Task: estimate the DFT (r2SCAN) result for Zn incorporated on the Al sublattice in trigonal YInAlN3 (P3m1) (site fraction 1/9) (remark: doubtful: the moment doesn't fit the electron count, so bands are partly filled on this k-mesh).
Answer: total spin magnetic moment of the cell 0.668 μB and maximum site-projected spin moment 0.062 μB

Q: What does DFT (PBEsol) give for orthorhombic In2BrI (Amm2)?
A: The cell parameter a is 4.586 Å, the length of lattice vector b is 4.638 Å, the cell length c is 12.17 Å, the ρ is 5.602 g cm⁻³, the average distance from each atom to its closest neighbor is 3.078 Å and the shortest interatomic distance is 3.010 Å.

Task: estimate the PET-OMAD-S (machine-learned potential) result for CsK3Cl2I2 (I4/mmm) (remark: doubtful: the cell and its end members may not have kept one structure).
Answer: ΔE_mix vs. P4/mmm K2ClI and P4/mmm Cs2ClI 3.197 meV atom⁻¹

Task: estimate the r2SCAN+rVV10 result for rhombohedral GeSb2Se2Te2 (R3m).
Answer: formation energy per atom -0.15 eV/atom

Task: estimate the DFT (PBE) result for cubic Mn6AlGaC2 (Fm-3m).
Answer: magnetic moment 0.78 μ_B/atom

Task: estimate the DFT (PBEsol) result for the (110) surface of MgCdSe2 (I-42d) (4.2 Å film).
Answer: γ_surf 0.36 J/m²

Task: estimate the HSE06@PBE result for the (101) surface of Bi2O2Se (I4/mmm) (7.5 Å film).
Answer: valence band maximum below the vacuum level 5.36 eV
In experiments on Bi2O2Se (I4/mmm), the ionisation energy is 5.1 eV (n-type, valence band level).

Task: estimate the SevenNet-0 (machine-learned potential) result for a neutral Ga monovacancy in α-GaF3 (F-rich limit, 32-atom supercell).
Answer: formation energy 3.36 eV

Task: estimate the LAK result for orthorhombic InAlN2 (Pna2_1) (remark: doubtful: it includes the strain energy of another functional's geometry).
Answer: formation energy per atom -0.88 eV/atom

Q: What does optB88-vdW give for a sheet of WMoSe4 (Pmma) (2 layers)?
A: The calculated band gap is 1.17 eV.
As measured, Mo0.5W0.5Se2 (monolayer, P63/mmc) has an optical gap of 1.57 eV (monolayer, 300 K, photoluminescence).

Q: What does DFT-LDA give for the (11-20) surface of InAlSb2 (R3m) (4.5 Å film) (remark: doubtful: it includes the strain energy of another functional's geometry)?
A: The γ_surf is 0.51 J/m².

Q: What does DFT-LDA give for a neutral Ag monovacancy in monoclinic AgAl6 (C2/m) (supercell of 28 atoms)?
A: The density of states within about 0.4 eV of the Fermi energy is 0.417 states/eV per atom.